Computed values

high-temperature Ru2Ge3
functional: DFT-PBEsol
a: 5.711 Å
cell length c: 9.228 Å
lab value: a = 5.67, c = 9.184 Å (diffraction)

AlB2-type scandium diboride
functional: DFT-HSE06
a: 3.134 Å
cell length c: 3.512 Å
lab value: a = 3.147, c = 3.516 Å (AlB2 type, 298 K)

bismuth manganite (space group C2/c)
functional: rVV10
a: 9.663 Å
length of lattice vector b: 5.590 Å
cell length c: 9.797 Å
lattice parameter β: 108.78 degrees
lab value: a = 9.552, b = 5.627, c = 9.878 Å (single crystal, 300 K, single-crystal X-ray diffraction, on the paper's own axes)

cubic magnesium germanide
functional: MS2
a: 6.349 Å
lab value: a = 6.386 Å (CaF2 type)

CsYTe3O8 (space group R-3)
functional: DFT (LDA)
a: 7.190 Å
cell length c: 28.416 Å
lab value: a = 7.377, c = 28.933 Å (298 K, diffraction)

MoAg2I4O14 (space group C2/c)
functional: DFT-PBEsol
a: 12.210 Å
length of lattice vector b: 5.664 Å
cell length c: 17.325 Å
lattice parameter β: 98.69 degrees

potassium hexaboride (space group Pm-3m)
functional: DFT-HSE06
a: 4.205 Å
lab value: a = 4.233 Å (cubic)

Cu2ZnSnS4 (space group I-4)
functional: SCAN
a: 5.400 Å
cell length c: 10.803 Å
lab value: a = 5.455, c = 10.88 Å

C14 ZrAl2 (space group P63/mmc)
functional: revPBE+D3
a: 5.209 Å
cell length c: 8.604 Å
lab value: a = 5.282, c = 8.748 Å (Zn2Mg type)

zirconium germanate (space group I4_1/a)
functional: RPBE
a: 4.941 Å
cell length c: 10.828 Å
lab value: a = 4.866, c = 10.55 Å (X-ray diffraction)

C15 Co2Zr (space group Fd-3m)
functional: r2SCAN+D3
a: 6.909 Å
lab value: a = 6.933 Å (diffraction)

V6BaO11 (space group P6_3/mmc)
functional: r2SCAN0
a: 5.822 Å
cell length c: 13.241 Å

CdCeCsSe3 (space group Cmcm)
functional: PBE+D3
a: 4.377 Å
length of lattice vector b: 15.760 Å
cell length c: 11.337 Å
lab value: a = 4.388, b = 15.758, c = 11.424 Å (153 K, diffraction, on the paper's own axes)

Pd3Lu (space group Pm-3m)
functional: PBE0
a: 4.065 Å
lab value: a = 4.036 Å (diffraction)

B2 ruthenium aluminide
functional: SCAN
a: 2.966 Å
lab value: a = 2.992 Å (diffraction)

Sm2O3 (space group C2/m)
functional: BLYP
a: 14.639 Å
length of lattice vector b: 3.655 Å
cell length c: 9.010 Å
lattice parameter β: 100.53 degrees
lab value: a = 14.16, b = 3.621, c = 8.84 Å (powder X-ray diffraction, on the paper's own axes)

A15 PbNb3
functional: DFT-r2SCAN
a: 5.352 Å
lab value: a = 5.27 Å (Cr3Si type)

cubic perovskite barium stannate
functional: vdW-DF2
a: 4.255 Å
lab value: a = 4.115 Å (cubic perovskite)

palladium iodate (space group Pbca)
functional: rVV10
a: 5.788 Å
length of lattice vector b: 6.053 Å
cell length c: 15.325 Å
lab value: a = 5.839, b = 6.037, c = 15.071 Å (293 K, diffraction, on the paper's own axes)

perovskite gadolinium scandate
functional: DFT-r2SCAN
a: 5.747 Å
length of lattice vector b: 7.942 Å
cell length c: 5.478 Å
lab value: a = 5.742, b = 7.926, c = 5.482 Å (diffraction, on the paper's own axes)

Ni4B3 (space group Pnma)
functional: optB88-vdW
a: 11.988 Å
length of lattice vector b: 3.000 Å
cell length c: 6.598 Å
lab value: a = 11.954, b = 2.982, c = 6.568 Å (diffraction, on the paper's own axes)

BaMgF4 (space group Cmc21)
functional: revPBE+D3
a: 4.152 Å
length of lattice vector b: 14.844 Å
cell length c: 5.905 Å
lab value: a = 4.124, b = 14.501, c = 5.817 Å (200 K, diffraction, on the paper's own axes)

Pb3Zr5 (space group P6_3/mcm)
functional: SCAN
a: 8.594 Å
cell length c: 5.853 Å
lab value: a = 8.53 Å (Mn5Si3 type)

SnTiRh2 (space group I4/mmm)
functional: DFT-PBE
a: 4.145 Å
cell length c: 7.382 Å